Crystal & Symmetry & System & expt. & Method & Remark & Result \\
\hline
BrClHf2N2 & #160 & neutral Hf vacancy defect (site 2 of 2), 24-atom simulation cell, with respect to the elemental phases & - & PBE+D3(BJ) & - & formation energy E_f 12.02 eV \\
(001) Ge2LaTi surface & #63 & 6.2 Å thin film & - & r2SCAN meta-GGA & - & work function 3.44 eV \\
SeSn5Te4 & #166 & - & - & DFT (PBEsol) & - & cell parameter a 4.402 angstrom; cell parameter along the c axis 53.77 angstrom; volumetric mass density 6.532 g cm⁻³; ⟨dNN⟩ 3.096 angstrom; smallest interatomic separation 3.001 angstrom \\
CNNbTa & #160 & neutral C vacancy defect, 28-atom simulation cell, with respect to the elemental phases & - & vdW-DF & doubtful: it includes the strain energy of another functional's geometry & formation energy E_f 0.60 eV \\
(10-10) beta-Pt2Si surface & - & 5.6 Å thin film & Pt2Si (I4/mmm): work function 5.17 eV (photoemission in ultrahigh vacuum) & r2SCAN+rVV10 & - & work function 5.26 eV \\
BeHg3S6Zn2 & #8 & - & - & mBJ & - & calculated maximum gap around the Fermi energy 1.598 eV; calculated ε(lowest unoccupied) − ε(highest occupied) 1.598 eV \\
GaInZr4 & #187 & - & - & r2SCAN meta-GGA & - & calculated band gap 0.00 eV \\
Ag2Li4BiSb & P4/nmm & neutral Bi-on-Sb antisite, 32-atom cell, from the pure elements & - & DFT (PBEsol) & - & formation energy E_f 0.30 eV \\
Bi2GeSe4 & #160 & neutral Bi vacancy defect (site 2 of 2), 28-atom simulation cell, with respect to the elemental phases & - & PET-OMat-S (machine-learned potential) & doubtful: it includes the strain energy of another functional's geometry & formation energy E_f 1.04 eV \\
Ge2Mn6Si2Sn2Y & #191 & - & - & MACE-MPA-0 (machine-learned potential) & - & atomic volume 15.4 Å3/atom \\
CdZn2Se3 & Imm2 & (010) surface, 12.5 Å film & - & PBEsol+D3(BJ) & - & E_vac − E_VBM 5.68 eV \\
GeRh & #62 & - & - & DFT (PBEsol) & - & average DOS within approximately ±0.2 eV of the Fermi level 0.444 states/eV per atom \\
BiSbSeTe2 & #160 & ultrathin sheet, 1 ML & - & PBE+D3(BJ) & - & ⟨dNN⟩ 3.005 angstrom; out-of-plane distance between the outermost atoms 7.176 angstrom; cell parameter a 4.210 angstrom \\
CuO2Sn & #99 & substitutional Ga impurity at the Cu site, x_Ga = 25% & - & r2SCAN meta-GGA & - & average DOS within approximately ±0.4 eV of the Fermi level 0.170 states/eV per atom \\
Se6Sn2Ti & #164 & substitutional Sb impurity at the Sn site, on 1 of 8 sublattice sites & - & PBE+D3(BJ) & doubtful: the moment doesn't fit the electron count, so bands are partly filled on this k-mesh & total spin magnetic moment of the cell 0.645 μB; max. atomic spin moment ms 0.058 μB \\
YLuSe2F2 & R-3m & (11-20) surface, 8.1 Å film & - & PET-MAD-S 1.6 (machine-learned potential) & - & surface energy 0.77 J/m^2 \\
Bi2S3Sb2Te3 & - & substitutional Pb impurity at the Sb site (6-fold site) in a sheet, on 1 of 4 sublattice sites & - & revPBE & doubtful: the moment doesn't fit the electron count, so bands are partly filled on this k-mesh & total spin magnetic moment of the cell 0.513 μB; max. atomic spin moment ms 0.030 μB \\
RbAlHf2S5O & Amm2 & - & - & DFT (PBE) & doubtful: the cell and its end members may not have kept one structure & energy relative to the composition-weighted average of RbAlHf2O6 and RbAlHf2S6 in their P4/mmm forms -38.27 meV per atom \\
HfSSe & #10 & ultrathin sheet, 3-layer-thick film & - & DFT (PBE) & - & electron affinity χ 5.33 eV \\
O5Ta2 & #65 & substitutional P impurity at the O site (site 1 of 3), x_P = 20% & - & vdW-DF-cx & - & total spin magnetic moment of the cell 0.915 μB; max. atomic spin moment ms 0.312 μB \\
C16 NiZr2 & - & neutral Zr-on-Ni antisite defect, 24-atom supercell, Ni-rich conditions & - & r2SCAN meta-GGA & doubtful: it includes the strain energy of another functional's geometry & formation energy E_f 2.61 eV \\
Ge3Si5 & Cm & - & - & AM05 & doubtful & average electron effective mass 0.27 m_0 \\
(11-20) AuCuSn2 surface & #164 & 4.2 Å thin film & - & RPBE & - & work function 4.20 eV \\
Fe3NTi & #221 & - & - & DFT (PBEsol) & doubtful & magnetic moment per atom 0.24 μB per atom \\
(100) HfO4Ti surface & #119 & 7.8 Å thin film & - & r2SCAN meta-GGA & - & surface energy 0.89 J/m^2 \\
Ca2O4Sn & #55 & - & band gap 5.05 eV & HSE06@PBE & - & calculated band gap 4.24 eV \\
rhombohedral BaO3Ti & #160 & substitutional Zr impurity at the Ti site, +1% biaxial strain in the (0001) plane, 1/7 doping & - & DFT (PBEsol) & - & cell parameter a 5.706 angstrom; cell parameter along the c axis 6.977 angstrom; mean distance between the dopant and its 3 nearest neighbours 2.051 angstrom; ΔV_atom/V_atom 0.781 % \\
GeSbScTe4 & #160 & substitutional Sn impurity at the Sb site, on 1 of 4 sublattice sites & - & r2SCAN meta-GGA & doubtful: it includes the strain energy of another functional's geometry & substitution energy E_sub -0.69 eV \\
Cr3Si & Fm-3m & Ni substituting for Cr (next to 4 Cr and 4 Si), 1 in 24 & - & PET-OMat-S (machine-learned potential) & - & substitution energy E_sub -0.37 eV \\
Ge2N2O & #36 & - & - & PBE0@PBE & - & calculated direct band gap 5.168 eV \\
Se7TeW4 & #156 & neutral W vacancy defect (site 3 of 4), 36-atom simulation cell, with respect to the elemental phases & - & SevenNet-l3i5 (machine-learned potential) & doubtful: it includes the strain energy of another functional's geometry & formation energy E_f 2.85 eV \\
As2F12KRb & #2 & substitutional Ge impurity at the As site, on 1 of 4 sublattice sites & - & DFT (PBE) & doubtful & total spin magnetic moment of the cell 0.000 μB; max. atomic spin moment ms 0.000 μB \\